{"compound": "Pb2Cs2I5Br", "space_group": "Amm2", "method": "r²SCAN", "direction-averaged hole mass m_h (harmonic mean) [m0]": 0.234, "max. Γ phonon freq. (computed cell) [cm⁻¹]": 124.6}
{"compound": "GaCo3Sc2", "space_group": "R-3m", "system": "uniaxial strain ∥ [1-100]: +0.5%", "method": "r²SCAN", "cell volume per atom [Å³ per atom]": 13.9}
{"compound": "chalcopyrite AgInS2", "space_group": "I-42d", "system": "+3% shear strain between [100] and [001]", "method": "GGA-PBEsol", "calculated lowest direct bandgap [eV]": 0.251, "lab value": "unstrained AgInS2 (chalcopyrite, I-42d): band gap = 1.87 eV (300 K)"}
{"compound": "Ga2Al5P4Bi3", "space_group": "R3m", "method": "LDA", "DOS within ~0.4 eV of E_F [states/eV per atom]": 0.114}
{"compound": "Pt2ReTi3", "space_group": "P4/mmm", "method": "r²SCAN", "DOS within ~0.2 eV of E_F [states/eV per atom]": 0.864}
{"compound": "CaPbMo2O8", "space_group": "I-4", "method": "r²SCAN+rVV10", "cell volume per atom [Å³ per atom]": 13.7}
{"compound": "LiO", "space_group": "C2/m", "method": "PET-OMat-S+D3(BJ) (machine-learned potential)", "cell volume per atom [Å³ per atom]": 8.7, "lab value": "LiO (P63/mmc): volume = 8.37 Å³/atom (diffraction)"}
{"compound": "PdAg5", "space_group": "P-62m", "method": "PET-OMAD-S (machine-learned potential)", "remark": "without LO-TO splitting", "maximum zone-center phonon frequency (no LO-TO splitting) [cm⁻¹]": 179}
{"compound": "CuLi5", "space_group": "P4/mmm", "method": "PET-OMAD-S (machine-learned potential)", "remark": "without LO-TO splitting", "maximum zone-center phonon frequency (no LO-TO splitting) [cm⁻¹]": 357}
{"compound": "Mo2NbTa", "space_group": "C2/m", "method": "r²SCAN+D3(BJ)-ATM+SOC", "enthalpy of formation [eV per atom]": -0.09}
{"compound": "LiBaP", "space_group": "P63/mmc", "method": "HSE06", "max. Γ phonon freq. (computed cell) [cm⁻¹]": 359.5}
{"compound": "Al2AsSb", "space_group": "R3m", "method": "GGA-PBEsol", "elastic tensor component C13 [GPa]": 32.84, "elastic tensor component C33 [GPa]": 120.6, "elastic tensor component C44 [GPa]": 29.41, "Poisson's ratio ν_H in the Hill approximation": 0.269, "theoretical Vickers hardness (H_v, empirical model) [GPa]": 5.031, "v_L (polycrystal) [km/s]": 5.124}
{"compound": "rock-salt InP", "space_group": "Fm-3m", "method": "GFN1-xTB (tight binding)", "cell volume per atom [Å³ per atom]": 20.1, "lab value": "InP (F-43m): volume = 25.41 Å³/atom (diffraction)"}
{"compound": "EuLiSF", "space_group": "P4/nmm", "method": "HSE06", "bulk modulus B_0 [GPa]": 53}
{"compound": "Hf2N", "space_group": "P-3m1", "method": "LDA", "DOS within ~0.2 eV of E_F [states/eV per atom]": 0.836, "average v_F [10⁵ m/s]": 2.951}
{"compound": "GaTiAs", "space_group": "P4/nmm", "method": "r²SCAN", "enthalpy of formation [eV per atom]": -0.56}
{"compound": "HgZnO2", "space_group": "C2/c", "system": "under biaxial strain of -4.5% in the (001) plane", "method": "GGA-PBEsol", "remark": "doubtful", "total (electronic + ionic) dielectric constant": 15.3}
{"compound": "ZnBa2Ge", "space_group": "Amm2", "method": "MACE-MPA-0 (machine-learned potential)", "enthalpy of formation [eV per atom]": -0.39}
{"compound": "GaSnAgF6", "space_group": "P3", "method": "GGA-PBEsol", "total (electronic + ionic) dielectric constant": 17.9}
{"compound": "La2C2P4ClF", "space_group": "Pm", "method": "r²SCAN", "enthalpy of formation [eV per atom]": -0.96}
{"compound": "GaNb2C MAX phase", "space_group": "P63/mmc", "system": "under biaxial strain of +2.4% in the (10-10) plane", "method": "r²SCAN", "c-axis lattice parameter [Å]": 13.88, "density [g/cm^3]": 7.463, "mean NN distance [Å]": 2.350, "shortest center-to-vertex distance in the Nb coordination polyhedron [Å]": 2.175, "distance from Nb to its farthest first-shell neighbor [Å]": 2.211, "lattice strain Δd/d_0 of the (10-10) planes [%]": -1.728, "lab value": "unstrained GaNb2C (P63/mmc): a = 3.13, c = 13.56 Å, density = 7.73 g/cm³ (theoretical density from lattice parameters)"}
{"compound": "Ba2SrAg", "space_group": "P4/mmm", "method": "PET-MAD-S 1.6 (machine-learned potential)", "lowest optical phonon frequency at Γ (imaginary shown as negative) [cm⁻¹]": 42.33}
{"compound": "Fe8Sb3As", "space_group": "I4mm", "method": "HSE06", "net magnetic moment μ [μB per atom]": 2.00}
{"compound": "C54 TiGe2", "space_group": "Fddd", "system": "+2% biaxial strain in the (100) plane", "method": "HSE06", "remark": "without LO-TO splitting", "maximum zone-center phonon frequency (no LO-TO splitting) [cm⁻¹]": 288}
{"compound": "Ga2Mn2La", "space_group": "I4/mmm", "method": "WC", "remark": "not the ground state", "net magnetic moment μ [μB per atom]": 1.30}
{"compound": "CrMo2Ir6Zn3", "space_group": "Cmmm", "method": "MACE-MPA-0 (machine-learned potential)", "bulk modulus B_0 [GPa]": 260}
{"compound": "Zn4MgO5", "space_group": "I-4", "method": "SevenNet-l3i5 (machine-learned potential)", "lowest optical phonon frequency at Γ (imaginary shown as negative) [cm⁻¹]": 130.3}
{"compound": "AgLa2Si", "space_group": "Fm-3m", "method": "r²SCAN", "a-axis lattice constant [Å]": 7.523, "density [g/cm^3]": 6.454, "mean NN distance [Å]": 3.258}
{"compound": "NbAlPbSrO6", "space_group": "F-43m", "method": "OFR2", "remark": "doubtful: the cell and its end members may not have kept one structure", "enthalpy of mixing ΔH_mix from the Fm-3m end members Sr2AlNbO6 and Pb2AlNbO6 [meV/atom]": -0.832}
{"compound": "In2O3", "space_group": "Pnnm", "method": "r²SCAN", "density [g/cm^3]": 5.131, "mean NN distance [Å]": 2.043, "a-axis lattice constant [Å]": 3.956, "unit-cell parameter b [Å]": 11.50, "c-axis lattice parameter [Å]": 3.950, "mean bond length between the In site and its 4 nearest neighbours [Å]": 2.124, "lab value": "In2O3 (cubic, Ia-3): density = 7.18 g/cm³ (298 K)"}
{"compound": "SnLi2F6", "space_group": "P-31m", "method": "GGA-PBEsol", "lowest optical phonon frequency at Γ (imaginary shown as negative) [cm⁻¹]": 166.0, "average electronic part of the relative permittivity": 2.289, "directionally averaged long-wavelength refractive index": 1.513, "birefringence Δn (n_e − n_o)": 0.004}
{"compound": "MoVAs2", "space_group": "P-3m1", "method": "GGA-PBEsol", "remark": "without LO-TO splitting", "maximum zone-center phonon frequency (no LO-TO splitting) [cm⁻¹]": 295}